- SrBe$_{2}$N$_{2}$ (I4/mcm): AFQMC on the volume (with the RPA's size correction and r2SCAN's curve) bulk modulus by AFQMC 97 GPa, volume by AFQMC 11.83 Å³ per atom [measured: volume = 11.93 Å³/atom (diffraction)]
- simmonsite (Na$_{2}$LiAlF$_{6}$): AFQMC on the volume (with the RPA's size correction and r2SCAN's curve) bulk modulus by AFQMC 67 GPa, volume by AFQMC 10.39 Å³ per atom [measured: volume = 10.63 Å³/atom (293 K, diffraction)]
- rock-salt LiCl: AFQMC on the volume (with the RPA's size correction and r2SCAN's curve) bulk modulus by AFQMC 35 GPa, volume by AFQMC 16.34 Å³ per atom [measured: bulk modulus = 31.5 GPa (NaCl type), volume = 17.00 Å³/atom (diffraction)]